{"formula": "orthorhombic BaI2", "sg": "Pnma", "lab value": "formation enthalpy = -602 kJ/mol (298 K)", "xc": "optB88-vdW", "remark": "doubtful: it includes the strain energy of another functional's geometry", "formation energy per atom [eV/atom]": -2.27}
{"formula": "VSnO4", "sg": "I41md", "xc": "DFT-PBE", "crystal density [g cm⁻³]": 5.700, "average nearest-neighbor distance ⟨d_NN⟩ [angstrom]": 1.961, "a-axis lattice constant [angstrom]": 6.616, "c-axis lattice parameter [angstrom]": 6.220, "avg. distance from V to its 6 NNs [angstrom]": 1.962, "avg. distance from Sn to its 6 NNs [angstrom]": 2.080}
{"formula": "Cs2TeI6", "sg": "Fm-3m", "lab value": "optical gap = 1.52 eV (optical)", "xc": "HSE06@PBE", "calculated E_gap [eV]": 1.76}
{"formula": "tetragonal HfTiNbN3", "sg": "I4mm", "xc": "DFT-PBEsol", "a-axis lattice constant [angstrom]": 3.093, "c-axis lattice parameter [angstrom]": 13.17}
{"formula": "trigonal SnPtS2Se2", "sg": "P3m1", "case": "neutral selenium vacancy (V_Se) (next to 3 Sn), calculated in a cell of 24 atoms", "xc": "r2SCAN+D3(BJ)", "average displacement of first-nearest-neighbor atoms away from the defect site [angstrom]": -0.134, "largest displacement of a host atom [angstrom]": 1.256}
{"formula": "(0001)-oriented quartz-type GeO2 surface", "case": "film 5.6 angstroms in thickness", "xc": "DFT (LDA)", "electron affinity (EA) [eV]": 6.19}
{"formula": "trigonal CdZn2O3", "sg": "P3m1", "xc": "DFT-PBE", "a-axis lattice constant [angstrom]": 3.357, "c-axis lattice parameter [angstrom]": 8.415}
{"formula": "(110)-oriented rocksalt HfN surface", "case": "film 7.9 angstroms in thickness", "xc": "MACE-MPA-0 (machine-learned potential)", "E_surf [J/m^2]": 2.38}
{"formula": "(001)-oriented orthorhombic FeB surface", "sg": "Pnma", "case": "film 5.9 angstroms in thickness", "lab value": "FeB (Pnma): work function = 3.6 eV", "xc": "DFT-PBEsol", "WF [eV]": 4.80}
{"formula": "(11-20)-oriented trigonal Al3N2As surface", "sg": "P3m1", "case": "film 4.9 angstroms in thickness", "xc": "DFT-PBE", "remark": "doubtful: it includes the strain energy of another functional's geometry", "E_surf [J/m^2]": 0.75}
{"formula": "monoclinic MoReS4", "sg": "C2/m", "case": "sheet, 2-layer", "xc": "PBE+D3(BJ)", "WF [eV]": 4.36}
{"formula": "HfNb2CN2", "sg": "P-3m1", "xc": "DFT-PBE", "electronic density of states near the Fermi level (within about 0.4 eV) [states/eV per atom]": 0.358}
{"formula": "orthorhombic Mg2ZnO3", "sg": "Immm", "xc": "PBEsol+D3(BJ)", "remark": "doubtful: it includes the strain energy of another functional's geometry", "formation energy per atom [eV/atom]": -2.50}
{"formula": "(11-20)-oriented trigonal Ge3SSeTe surface", "sg": "P3m1", "case": "film 4.0 angstroms in thickness", "xc": "DFT-r2SCAN", "calculated E_gap [eV]": 1.34}
{"formula": "rhombohedral YScAl2O6", "sg": "R32", "xc": "RPBE", "calculated E_gap [eV]": 3.99}
{"formula": "Bi3SbTe6", "case": "neutral tellurium vacancy (V_Te) (site 1 of 6) in a sheet, 20-atom host supercell, chemical potentials taken from the elemental phases", "xc": "DFT-PBE", "E_f [eV]": 1.35}
{"formula": "tetragonal ordered Si0.5Ge2.5C", "sg": "P-42m", "xc": "DFT-PBEsol", "electronic density of states near the Fermi level (within about 0.4 eV) [states/eV per atom]": 0.114, "excess enthalpy over a mechanical mixture of P-43m Si3Ge5 and P-43m Ge5C3 [meV per atom]": 114.7}
{"formula": "wurtzite InP", "sg": "P63mc", "lab value": "InP (P63mc): band gap = 1.42 eV (nanostructure, 300 K, photoluminescence)", "xc": "HSE06@PBE", "calculated direct band gap [eV]": 1.299}
{"formula": "(110)-oriented B2 RuAl surface", "sg": "Pm-3m", "case": "film 4.2 angstroms in thickness", "xc": "DFT (LDA)", "remark": "doubtful: it includes the strain energy of another functional's geometry", "E_surf [J/m^2]": 2.80}
{"formula": "CdS", "case": "(110) film, ~10 Å thick", "xc": "HSE06@PBE", "valence band maximum below the vacuum level [eV]": 6.60}
{"formula": "monoclinic ZrSn2S6", "sg": "C2/m", "case": "sheet, layer number N = 1", "xc": "rev-vdW-DF2", "hole effective mass (harmonic mean over directions) [mₑ]": 0.381}
{"formula": "orthorhombic NaBiSSe", "sg": "Pmn21", "xc": "DFT-PBEsol", "m_e* [mₑ]": 0.30}
{"formula": "trigonal ordered Mg0.25Zn0.75S", "sg": "P3m1", "case": "neutral sulfur vacancy (V_S) (site 3 of 4), (0001) biaxial strain ε = +1%, 32-atom cell, relative to the pure elements", "xc": "PBE+D3", "remark": "doubtful: it includes the strain energy of another functional's geometry", "E_f [eV]": 4.04}
{"formula": "FeIn2O4", "sg": "Fd-3m", "xc": "DFT-PBEsol", "highest spin magnetic moment among all atomic sites [μB]": 3.496}
{"formula": "(100)-oriented orthorhombic TaNbAsP surface", "sg": "Imm2", "case": "film 8.4 angstroms in thickness", "xc": "DFT-PBEsol", "WF [eV]": 4.79}
{"formula": "tetragonal YOI", "sg": "P4/nmm", "case": "sheet, 3-layer", "xc": "PBE+D3(BJ)", "valence band maximum below the vacuum level [eV]": 6.24}
{"formula": "monoclinic ordered SnSe1.25S0.75", "sg": "Cm", "case": "sheet, 2-layer", "xc": "HSE06@PBE", "calculated E_gap [eV]": 1.37}
{"formula": "WReS2Te2", "sg": "Pm", "xc": "PBE+D3(BJ)", "avg. distance from Te to its 3 NNs [angstrom]": 2.732}
{"formula": "trigonal Cu2InAlSe4", "sg": "P-3m1", "xc": "DFT-PBE", "volume [Å^3/atom]": 24.9}
{"formula": "rhombohedral FePSe3", "sg": "R-3", "case": "sheet, layer number N = 1", "xc": "PBE+D3(BJ)", "remark": "doubtful", "cleavage energy [J/m^2]": 0.48}
{"formula": "cubic Mg3La", "sg": "Fm-3m", "case": "substitutional neodymium impurity at the lanthanum site (Nd_La), substituted fraction x = 1/8", "xc": "DFT-PBEsol", "total spin magnetic moment of the cell [μB]": 3.956, "highest spin magnetic moment among all atomic sites [μB]": 3.265}
{"formula": "Li2HCl", "sg": "R-3m", "case": "(11-20) surface, 5.0 Å film", "xc": "DFT-r2SCAN", "E_surf [J/m^2]": 0.42}